Computed values

## ZrSnO4 in P-421m, 2 + 2 superlattice
PBEsol results
calculated band gap: 2.6 eV

## trigonal ordered Zr<sub>1.5</sub>Ti<sub>1.5</sub>Sn in P-3m1, trigonal, 2 + 2 superlattice
r2SCAN results
calculated band gap: 0.0 eV

## cubic TiSe<sub>2</sub> (titanium diselenide) in Fd-3m, cubic
WC results
calculated band gap: 0.0 eV
experiment: TiSe2 (1T, normal state (1x1x1), P-3m1): band gap 0.08 eV (300 K, ARPES)

## rhombohedral LiSmTe<sub>2</sub> in R-3m, rhombohedral
HSE06 results
remark: doubtful
calculated band gap: 0.2 eV

## Cr6CuPt in Pm-3, 1 + 1 superlattice
HSE06 results
calculated band gap: 0.0 eV

## CrMnP2 in Pmn21
HSE12 results
calculated band gap: 0.0 eV

## Hf4AgHgN2 in P-6m2, 1 + 1 superlattice
OFR2 results
calculated band gap: 0.0 eV

## cubic Ag<sub>3</sub>Pt in Pm-3m, cubic
HSE06 results
calculated band gap: 0.0 eV

## tetragonal La<sub>2</sub>N<sub>4</sub>VW in P4/mmm, tetragonal, 1 + 1 superlattice
HISS results
calculated band gap: 0.0 eV

## orthorhombic Al<sub>2</sub>CoCuRu in Pmn2<sub>1</sub>, orthorhombic, 2 + 2 superlattice
HSE06 results
calculated band gap: 0.0 eV

## orthorhombic IrNbSi in Pnma, orthorhombic
r2SCAN+rVV10+SOC results
calculated band gap: 0.0 eV

## CaSn2Se3 in P-3m1
PBEsol results
calculated band gap: 0.2 eV

## orthorhombic ordered GeAs<sub>0.5</sub>P<sub>0.5</sub> in Aem2, orthorhombic, 2 + 2 superlattice
HSE06 results
calculated band gap: 0.0 eV

## KRbTiCl5 in #25, (2,2) superlattice
PBEsol results
calculated band gap: 0.0 eV

## cubic ordered RuSi<sub>0.5</sub>Ge<sub>0.5</sub> in Fm-3m, cubic, 1 + 1 superlattice
LDA results
calculated band gap: 0.0 eV
experiment: RuSi0.5Ge0.5 (alloy, P213): band gap 0.2 eV (electrical transport)

## CrMoCN in P-3m1
HSE06 results
calculated band gap: 0.0 eV

## rhombohedral Pt<sub>2</sub>S<sub>6</sub>Ti in R-3, rhombohedral
r2SCAN+D3(BJ) results
calculated band gap: 1.1 eV

## NiAs-type aluminum phosphide
HSE06 results
calculated band gap: 0.0 eV
experiment: AlP (cubic, F-43m): band gap 2.42 eV

## Mg2ZnAs2 in P3m1
WC results
calculated band gap: 0.5 eV

## orthorhombic AlRe<sub>2</sub>V<sub>2</sub>W in Imm2, orthorhombic, 1 + 1 superlattice
LDA results
calculated band gap: 0.0 eV

## orthorhombic MgSnO<sub>3</sub> (magnesium metastannate) in Cmcm, orthorhombic
HSE06 results
calculated band gap: 3.7 eV
experiment: MgSnO3 (phase not stated): optical gap 3.38 eV (film, direct allowed, spray-deposited from 1:1 Mg:Sn solution, annealed at 500 C, Tauc plot)

## orthorhombic Cu<sub>5</sub>Ni<sub>5</sub>Ti<sub>2</sub> in Pmma, orthorhombic, 2 + 2 superlattice
HSE06 results
calculated band gap: 0.0 eV

## monoclinic CdHgP<sub>2</sub>Ru<sub>4</sub> in C2/m, monoclinic, 2 + 2 superlattice
BEEF-vdW results
calculated band gap: 0.0 eV

## monoclinic C<sub>2</sub>FeLa in Cc, monoclinic
HSE06 results
calculated band gap: 0.0 eV